Comparing methods with experiment: static dielectric constant

### TbPO4 (I41/amd)
| source | value | notes |
|---|---|---|
| r²SCAN | 8.43 | calculated |
| LDA | 8.47 | calculated |
| HSE06 | 8.48 | calculated |
| lab | 8.5 | ceramic, microwave frequency |

### kaolinite (Al2Si2O5(OH)4)
| source | value | notes |
|---|---|---|
| r²SCAN and r²SCAN+rVV10 | 5.72 | calculated |
| r²SCAN+rVV10 | 5.7 | calculated |
| lab | 5.1 | powder, immersion method |
| lab | 11.18 | kaolinite, natural mineral |
| lab | 9.1 | kaolinite, at 50 Hz |

### w-InN
| source | value | notes |
|---|---|---|
| HSE06+D3 | 11.7 | calculated |
| HSEsol | 11.9 | calculated |
| HSE06 | 12.3 | calculated |
| lab | 10.5 | wurtzite |

### 6H-Ba3ZnSb2O9
| source | value | notes |
|---|---|---|
| PBE0 | 22.2 | calculated |
| r²SCAN | 19.8 | calculated |
| HSE06 | 22.8 | calculated |
| lab | 13 | ceramic, at 7.7 GHz |